Calculated properties

According to PBEsol, YNbO4 [Cmmm] (at 1.5 GPa) has a volume of 13.0 Å³/atom. When YNbO4 (C2/c) at ambient pressure is measured, the volume is 12.22 Å³/atom (diffraction).
According to PBE+D3(BJ), NaIn [Pm-3m] has a volume of 25.4 Å³/atom. Measurements on NaIn (Fd-3m) find a volume of 24.63 Å³/atom (diffraction).
At the PBE level, TaTiC2 [R-3m, no. 166] shows a volume of 10.7 Å³/atom.
At the Stillinger-Weber (force field) level, HgZnTe2 [R3m, no. 160] shows a volume of 30.9 Å³/atom.